At the DFT-LDA level, Co3 Ge2 Si1 Ti3 (P6̄2m) (-4.5% biaxial strain in the (0001) plane) shows a magnetic moment of 0.00 μB/atom.
At the DFT (PBEsol) level, Al1 Co2 Rh1 (R3̄m) (remark: doubtful) shows a magnetic moment of 0.56 μB/atom.
According to revTPSS, Mn1 Se3 Y1 (P6₃/mmc) has a magnetic moment of 0.80 μB/atom.
According to DFT (PBEsol), MnPtNi6 (Pmm2) has a magnetic moment of 0.92 μB/atom.
At the PBE+U level, Gd1 Na5 O4 (Pmmn) shows a magnetic moment of 0.70 μB/atom.
According to DFT-LDA, Al3 Co4 Fe1 (Im3̄m) has a magnetic moment of 0.62 μB/atom.
At the r²SCAN+rVV10 level, YFe3 (R-3m) shows a magnetic moment of 1.60 μB/atom. Measurements on it find a net moment of 1.22 μB/atom (at a low temperature).
At the DFT-LDA level, Hf1 Ta1 Te6 V1 (P3m1) shows a magnetic moment of 0.10 μB/atom.
At the optB88-vdW level, Co1 Fe2 Ni4 Pt1 (Pmmm) shows a magnetic moment of 1.26 μB/atom.
At the DFT-LDA level, Ni1 O3 Y1 (R3c) (on the lattice of BiNiO3) shows a magnetic moment of 0.12 μB/atom.
At the DFT (PBE) level, Fe3Rh3AsP2 (Pm) shows a magnetic moment of 0.69 μB/atom.
At the DFT (PBEsol) level, Mn2AsCl (P3m1) (remark: not the ground state) shows a magnetic moment of 2.26 μB/atom.
According to DFT (PBEsol), Mg3 Mn1 O4 (Pm3̄m) (-1% biaxial strain in the (001) plane) has a magnetic moment of 0.00 μB/atom.
According to DFT-LDA, NiPt (R-3m) has a magnetic moment of 0.47 μB/atom. Experiment gives Ni0.5Pt0.5 (alloy, Fm-3m) a saturation moment per atom of 0.22 μB (average moment per atom).
At the rSCAN level, C1 Ga2 Mn6 N1 (P4/mmm) (-0.75% uniaxial strain along [001]) shows a magnetic moment of 1.71 μB/atom.
According to DFT (PBEsol), Mn2 O3 Sr1 (Cmmm) has a magnetic moment of 1.13 μB/atom.
At the r2SCAN meta-GGA level, a free-standing 2D crystal of S2 V1 (remark: doubtful) shows a magnetic moment of 0.34 μB/atom.
At the DFT (PBE) level, fcc Ni shows a magnetic moment of 0.67 μB/atom. In experiments on it, the saturation moment per atom is 0.606 μB (at absolute zero).
According to r²SCAN+rVV10, Cu4Sn2SiGeO12 (R3) has a magnetic moment of 0.20 μB/atom.
According to DFT (PBE), C2 Mn1 V1 (Amm2) has a magnetic moment of 0.17 μB/atom.
According to RPBE, CoRu (Pm-3m) (on the lattice of CoFe) has a magnetic moment of 0.84 μB/atom.
At the MS2 level, Mo1 O8 Ta1 V2 (Cmmm) shows a magnetic moment of 0.42 μB/atom.
According to revPBE, Ba2RuNbO6 (P4/mmm) (at 1.5 GPa) has a magnetic moment of 0.00 μB/atom.
At the DFT-LDA level, Al3 Co1 N1 (R3m) shows a magnetic moment of 0.00 μB/atom.